Calculated properties

r²SCAN gives Ge2Al2Te5 in P-3m1 (remark: doubtful) an electronic density of states near the Fermi level (within about 0.2 eV) of 0.104 states/eV per atom.
AM05 gives hexagonal diamond tin a bulk elastic modulus of 41 GPa. Experiment gives Sn (tetragonal, I41/amd) a bulk modulus of 55.4 GPa (298 K).
PBE predicts that NbSrAsO6 in P312 has a c33 of 107.0 GPa, a c44 of 35.94 GPa, a Poisson's ratio (Hill) of 0.308, a longitudinal sound velocity v_l (polycrystalline) of 5.781 km/s, a polycrystalline shear wave velocity of 3.046 km/s and a Debye temperature Θ_D from the average sound velocity of 421.0 K.
PBE gives Sc2AlN3 in I-4m2 (remark: without LO-TO splitting) an ω_max(Γ) of 684 cm^-1.
PBE predicts that ordered Be5Zn0.5Cd0.5O6 in P1 (+2% (010) biaxial strain) has an atomic volume of 8 A^3/atom.
PBEsol gives Ta2SrBa3O9 in P-3m1 (+1% (11-20) biaxial strain) an atomic volume of 16 A^3/atom. Measurements on unstrained Ta2SrBa3O9 (P63/mmc) find a volume of 16.34 Å³/atom (diffraction).
MACE-MPA-0 (machine-learned potential) gives NiAs-type zirconium monotelluride in P63/mmc an energy difference ΔE with respect to the Pnma phase of 29.30 meV/atom.
PBE gives ordered AlTa0.5Nb0.5O4 in Cm (+1.2% (010) biaxial strain) a strain energy of 3.505 meV/atom and an average in-plane stress (tensile positive) of 3.960 GPa.
PBEsol gives FeNi in P-6m2 (-2.4% axial strain in the [1-100] direction) a length of lattice vector a of 2.436 Å, a lattice parameter c of 4.069 Å, a crystal density of 8.926 g/cm^3, a nearest-neighbor distance averaged over all atoms of 2.436 Å, a minimum first-shell distance around Fe of 2.436 Å and a longest Fe–X distance (X = first-shell neighbor) of 2.506 Å. Experiment gives unstrained FeNi (tetrataenite, P4/mmm) a density of 8.275 g/cm³ (calculated from cell).
PBEsol predicts that B1 lead sulfide (-1.5% axial strain in the [001] direction) (remark: without LO-TO splitting) has an ω_max(Γ) of 101 cm^-1. Measurements on unstrained PbS (Fm-3m) find a highest zone-centre phonon of 65 cm⁻¹ (at 300 K).
PBE gives cubic CaTiO3 in Pm-3m a calculated band gap of 1.9 eV. When CaTiO3 (perovskite) is measured, the band gap is 3.5 eV (approximate value).
HSE03 predicts that MoW2Si6 in C222 (-1% (010) biaxial strain) (remark: doubtful: the gap is so narrow that the bands may be crossed or inverted) has a calculated band gap of 0.1 eV.